{"compound": "Cu2NiO4", "space_group": "Imma", "method": "r²SCAN", "calculated electronic band gap [eV]": 0.00}
{"compound": "Ca3CTe", "space_group": "Pm-3m", "system": "Br_Te, substituted fraction x = 1/7", "method": "PBE", "ΔE_sub [eV]": 0.85}
{"compound": "YCI", "space_group": "C2/m", "method": "PBE+D3(BJ)", "unit-cell edge length a [Å]": 7.191, "b-axis length [Å]": 3.850, "c [Å]": 10.35, "density [g/cm3]": 5.291, "avg. NN distance rNN [Å]": 2.244, "lattice parameter β (conventional cell) [°]": 93.84, "experiment": "a = 7.174, b = 3.866, c = 10.412 Å (diffraction structure determination, on the paper's own axes)"}
{"compound": "(001)-oriented FeB-type HfSi surface", "space_group": "Pnma", "system": "7.9 Å thick layer", "method": "PET-OMat-S (machine-learned potential)", "surface formation energy [J/m^2]": 2.21}
{"compound": "(0001)-oriented ilmenite-type MgSnO3 surface", "space_group": "R-3", "system": "9.4 Å thick layer", "method": "LDA", "electron affinity [eV]": 3.06}
{"compound": "Hf2Zr2CN3", "space_group": "R3m", "method": "PBEsol", "unit-cell edge length a [Å]": 3.223, "c [Å]": 31.57, "density [g/cm3]": 10.41, "avg. NN distance rNN [Å]": 2.260, "shortest interatomic distance [Å]": 2.237}
{"compound": "BaAgAs", "space_group": "P63/mmc", "system": "(11-20) surface, 11.4 Å film", "method": "SCAN", "electron affinity [eV]": 3.33}
{"compound": "CuAl3", "space_group": "R-3m", "system": "(11-20) surface, 4.3 Å film", "method": "PBE", "mean density of states in a window of roughly ±0.2 eV centred on EF [states/eV per atom]": 0.408}
{"compound": "(110)-oriented ScZrGa2 surface", "space_group": "Pmmm", "system": "4.8 Å thick layer", "method": "PBE", "WF [eV]": 4.01}
{"compound": "(11-20)-oriented AuCuSn2 surface", "space_group": "P312", "system": "3.7 Å thick layer", "method": "r²SCAN", "surface formation energy [J/m^2]": 0.60}
{"compound": "GaBAl10N12", "space_group": "P1", "method": "PET-MAD-S 1.6+D3(BJ) (machine-learned potential)", "shear modulus (VRH average) [GPa]": 132.9, "E_VRH [GPa]": 329.2, "frequency of the highest optical mode at Γ in the computed cell [cm-1]": 859.4, "mixing enthalpy with respect to Cm GaAl5N6 and Cm BAl5N6 [meV per atom]": 13.31, "ν_VRH": 0.238, "Vickers hardness (empirical model) [GPa]": 20.07}
{"compound": "(100)-oriented TaNbN2 surface", "space_group": "Amm2", "system": "4.4 Å thick layer", "method": "PET-OMat-S (machine-learned potential)", "surface formation energy [J/m^2]": 2.64}
{"compound": "Cd4Mg3ZnSe3Te5", "space_group": "Pm", "method": "HSE06@PBE", "calculated electronic band gap [eV]": 1.65}
{"compound": "In2Al2AsPSb2", "space_group": "Pm", "method": "r²SCAN", "frequency of the highest optical mode at Γ in the computed cell [cm-1]": 347.4, "mixing enthalpy with respect to Pm InAlAsSb and Pm InAlPSb [meV per atom]": 7.468}
{"compound": "tetragonal WSi2", "space_group": "I4/mmm", "system": "Mo_W, 1-in-9 doping, with -2.4% equibiaxial strain parallel to (001)", "method": "r2SCAN+rVV10", "remark": "doubtful: it includes the strain energy of another functional's geometry", "ΔE_sub [eV]": -0.49}
{"compound": "In4Sb3As", "space_group": "P-43m", "system": "Pb_In, substituted fraction x = 1/16", "method": "PET-OMat-S (machine-learned potential)", "ΔE_sub [eV]": 0.68}
{"compound": "SnBiSbTe4", "space_group": "R3m", "system": "ultrathin sheet, 1L", "method": "rev-vdW-DF2", "E_f [eV per atom]": -0.17}
{"compound": "PtPdSn8", "space_group": "C222", "method": "PBE", "E_f [eV per atom]": -0.25}
{"compound": "NbN", "space_group": "Amm2", "system": "neutral Vac_N, biaxially strained by -0.75% in the (11-20) plane, supercell of 32 atoms, niobium-rich", "method": "PBE", "formation enthalpy [eV]": 1.97}
{"compound": "(10-10)-oriented wurtzite GaP surface", "system": "16.8 Å thick layer", "method": "revPBE", "calculated electronic band gap [eV]": 1.53, "experiment": "GaP (P63mc): band gap 2.19 eV (nanostructure, film, 10 K, photoluminescence excitation)"}
{"compound": "TaSi2", "system": "(001) film, about 8 Å thick", "method": "PBE", "WF [eV]": 4.12}
{"compound": "Te", "system": "thin film exposing the (10-11) face, approximately 15 Å thick", "method": "PBEsol", "unit-cell edge length a [Å]": 4.297, "b-axis length [Å]": 14.04, "avg. NN distance rNN [Å]": 2.821, "height difference Δz between the highest and lowest atoms [Å]": 15.33}
{"compound": "(010)-oriented Cd2ZnS2Se surface", "space_group": "Imm2", "system": "12.1 Å thick layer", "method": "HSE06@PBE", "ionisation energy [eV]": 6.38}
{"compound": "valentinite (Sb2O3)", "system": "(001) surface, 10.8 Å thick layer", "method": "PBEsol+D3(BJ)", "remark": "doubtful: it includes the strain energy of another functional's geometry", "surface formation energy [J/m^2]": 1.22}
{"compound": "WSe2", "system": "P_Se in a sheet, substituted fraction x = 1/24", "method": "PET-OMAD-S (machine-learned potential)", "ΔE_sub [eV]": 0.77}
{"compound": "Ti4NiAl11", "space_group": "P4mm", "system": "neutral Vac_Al (site 7 of 7), 32-atom supercell, elemental reference states", "method": "PBE", "formation enthalpy [eV]": 1.94}
{"compound": "HfTi2VO8", "space_group": "Cmm2", "system": "neutral O vacancy (site 4 of 4), 24-atom cell, from the pure elements", "method": "PBEsol", "formation enthalpy [eV]": 3.67}
{"compound": "Al4Ga2As3I3", "space_group": "Cm", "method": "r2SCAN+rVV10", "mean density of states in a window of roughly ±0.4 eV centred on EF [states/eV per atom]": 0.235}
{"compound": "ZnCdHfGeO6", "space_group": "R3", "method": "PBE0", "calculated electronic band gap [eV]": 4.73}
{"compound": "(11-20)-oriented CdZnTe2 surface", "space_group": "P3m1", "system": "13.3 Å thick layer", "method": "r²SCAN", "ionisation energy [eV]": 5.50}
{"compound": "W2SeTe3", "space_group": "Pm", "system": "ultrathin sheet, 1L", "method": "vdW-DF-cx", "remark": "doubtful", "ionisation energy [eV]": 4.56}
{"compound": "(100)-oriented Mo2SiGe surface", "space_group": "P2_1", "system": "9.9 Å thick layer", "method": "PBE", "WF [eV]": 4.26}